First-principles data

We ran the Hubbard-I limit (on PBEsol, with multiplets scaled to measurement) on SmZnSb2 in P4/nmm and found that its position of the empty 4f level relative to EF is 0.30 eV and its rare-earth valence (Hubbard-I) is 3. We ran the Hubbard-I limit (on PBEsol, with multiplets scaled to measurement) on Sm3ReC in Pmmm and found that its position of the empty 4f level relative to EF is 1.04 eV and its rare-earth valence (Hubbard-I) is 3. When SmAg2Sn2 in I4/mmm is calculated with the Hubbard-I limit (on PBEsol, with multiplets scaled to measurement), the position of the empty 4f level relative to EF is 0.27 eV and the rare-earth valence (Hubbard-I) is 3. We ran the Hubbard-I limit (on PBEsol, with multiplets scaled to measurement) on SmInSn2 in P4/mmm and found that its position of the empty 4f level relative to EF is 0.67 eV and its rare-earth valence (Hubbard-I) is 3. When SmCd2Ga2 in I4/mmm is calculated with the Hubbard-I limit (on PBEsol, with multiplets scaled to measurement), the position of the empty 4f level relative to EF is 0.63 eV and the rare-earth valence (Hubbard-I) is 3. We ran the Hubbard-I limit (on PBEsol, with multiplets scaled to measurement) on SmAg2Ge2 in I4/mmm and found that its position of the empty 4f level relative to EF is 0.66 eV and its rare-earth valence (Hubbard-I) is 3. When La13Sm3Mg4Cu4 in R3m is calculated with the Hubbard-I limit (on PBEsol, with multiplets scaled to measurement), the position of the empty 4f level relative to EF is 0.64 eV and the rare-earth valence (Hubbard-I) is 3.